A15 Zr₃Sn, neutral Sn_Zr, Sn-rich environment, 32 atoms per supercell
functional: GGA-PBEsol
defect formation energy: -0.87 eV

fluorite cadmium difluoride (110), 7.7 Å thin film
functional: GGA-PBEsol
calculated band gap: 2.69 eV
experiment: bulk CdF2 (Fm-3m): optical gap = 8.0 eV (reflection spectroscopy)

HfZr3O8 in Pmm2, neutral Hf-on-Zr antisite (site 1 of 2), 24-atom cell, from the pure elements
functional: SevenNet-l3i5 (machine-learned potential)
defect formation energy: -0.58 eV

Cr₂I₂ClBr₃, atomically thin sheet
functional: MS2
remark: doubtful: the cell and its end members may not have kept one structure
energy of mixing from Cr2Cl3Br3 and Cr2I3Br3 as such sheets: 0.788 meV/atom

rhombohedral bismuth iron oxide
functional: HSEsol
remark: not the ground state
net moment: 1.00 μB per atom
experiment: BiFeO3 (perovskite): saturation moment per atom = 0.01 μB (in a saturating field, 5 K, weak ferromagnetism of canted antiferromagnet, epitaxial film, SQUID magnetometry)

SnSSe in P2₁/m, atomically thin sheet, 1L nanosheet
functional: PBE+D3(BJ)
energy of formation: -0.38 eV per atom

rock-salt titanium(III) nitride, neutral V_N, cell size N_atoms = 32
functional: r²SCAN
mean outward shift of the defect site's first shell of neighbours: 0.070 Å
largest shift of a host atom: 0.070 Å

InGa₂AsSb₂ (112̄0) in P3m1, 8.8 Å thin film
functional: PBEsol+D3(BJ)
remark: doubtful: it includes the strain energy of another functional's geometry
surface energy: 0.67 J/m²

Ti₃InO₆ in R3
functional: MACE-MPA-0 (machine-learned potential)
volume: 11.3 Å³ per atom

Mg2Zn2HF7 in Cm
functional: PET-MAD-S 1.6 (machine-learned potential)
transverse speed of sound in a polycrystal: 3.287 km/s
elastic Debye temperature: 492.1 K

Sn3Si5 in P-43m
functional: PET-MAD-S 1.6 (machine-learned potential)
shear modulus (Hill average): 36.42 GPa
Young's modulus (Hill average): 92.00 GPa
highest zone-centre vibration of the computed cell: 425.8 cm⁻¹
energy of mixing from Si and Sn in the Fd-3m structure: 150.3 meV/atom
Poisson's ratio (Hill average): 0.263
Vickers hardness (empirical estimate): 5.499 GPa

Ga₂Al₂P₃As (112̄0) in R3m, 3.9 Å thin film
functional: DFT-LDA
ionization potential: 5.87 eV

TiMo (100) in Cmmm, 7.9 Å thin film
functional: GGA-PBE
surface energy: 2.41 J/m²

MgCuAs (001) in P4/nmm, 6.2 Å thin film
functional: PET-MAD-S 1.6 (machine-learned potential)
surface energy: 0.72 J/m²

Ti₂SiGe₃ in P2/c
functional: BLYP
energy of formation: -0.17 eV per atom

InGaCdO₄ in Cm
functional: DFT-LDA
volume: 12.6 Å³ per atom

MgZnO₂ (100) in Ama2, 11.5 Å thin film
functional: MACE-MPA-0 (machine-learned potential)
surface energy: 1.30 J/m²

NiAl₂ (112̄0) in P3̄m1, 4.2 Å thin film
functional: GGA-PBE
calculated band gap: 0.00 eV

Ga₂AlInAsSb₃ in Cm
functional: GGA-PBE
remark: doubtful: it includes the strain energy of another functional's geometry
energy of mixing from Ga2Al2AsSb3 and Ga2In2AsSb3 in the Cm structure: 15.03 meV/atom

Be₃ZnO₄ (110) in Amm2, 6.4 Å thin film
functional: GGA-PBE
remark: doubtful: it includes the strain energy of another functional's geometry
surface energy: 1.51 J/m²

GaAl₂AsSb₂ (010) in Imm2, 19.1 Å thin film
functional: GGA-PBE
remark: doubtful: it includes the strain energy of another functional's geometry
surface energy: 0.56 J/m²

BaSrF₄ (100) in P4/nmm, 8.4 Å thin film
functional: GGA-PBEsol
electron affinity: 0.89 eV

TiCu₆Al in Pmm2, neutral Cu_Al, cell size N_atoms = 32
functional: GGA-PBEsol
density of states within about 0.4 eV of the Fermi level: 0.481 states/eV per atom

B₆N₃As₂P in P31m
functional: GFN1-xTB (tight binding)
Vickers hardness (empirical estimate): 21.12 GPa
longitudinal speed of sound in a polycrystal: 9.826 km/s
transverse speed of sound in a polycrystal: 5.774 km/s
elastic Debye temperature: 900.0 K

Si₅Ge₃ in P4̄3m
functional: GFN1-xTB (tight binding)
calculated band gap: 0.25 eV

InGaAlAs₃ in Imm2, neutral Liᵢ, 30-atom simulation cell, with respect to the elemental phases
functional: WC
remark: doubtful: it includes the strain energy of another functional's geometry
defect formation energy: 0.22 eV

rock-salt PbTe in Fm-3m
functional: HSE06@PBE
calculated band gap: 1.11 eV
experiment: band gap = 0.3 eV (298 K)

Rh₆B₂Sn₅ in P6̄2m, O_B (site 1 of 2), on 1 of 4 sublattice sites
functional: DFT-LDA
density of states within about 0.4 eV of the Fermi level: 0.458 states/eV per atom

InGa3Se4 in P3m1, neutral Se vacancy (site 2 of 4), 32-atom cell
functional: r2SCAN+rVV10
calculated widest gap near the Fermi level: 0.407 eV
calculated gap between filled and empty levels: 0.379 eV

KAgSb₂S₄ (100) in C2, 6.8 Å thin film
functional: PBE+D3
electron affinity: 3.12 eV

3R-niobium(IV) selenide in R3m, atomically thin sheet, 2-layer slab
functional: DFT-LDA
density of states within about 0.2 eV of the Fermi level: 0.893 states/eV per atom

Zr₂Ag in I4/mmm
functional: EAM (force field)
remark: doubtful: it relaxed to a cell whose proportions differ from the given one's by over 8%
volume: 21.4 Å³ per atom
experiment: volume = 21.08 Å³/atom (diffraction)